Formula	Symmetry	measured	Theory	Remark	Unit-cell edge length a [Å]	b-axis lattice constant [Å]	c lattice constant [Å]
orthorhombic Cs<sub>2</sub>CdGe<sub>3</sub>S<sub>8</sub>	P2<sub>1</sub>2<sub>1</sub>2<sub>1</sub>, orthorhombic	a = 7.419, b = 12.51, c = 17.084 Å (293 K, diffraction, on the paper's own axes)	revPBE	it relaxed far from the starting structure	7.712	14.571	17.666
orthorhombic indium vanadate	-	a = 5.758, b = 8.53, c = 6.587 Å (powder X-ray diffraction, on the paper's own axes)	MS2	-	5.741	8.545	6.641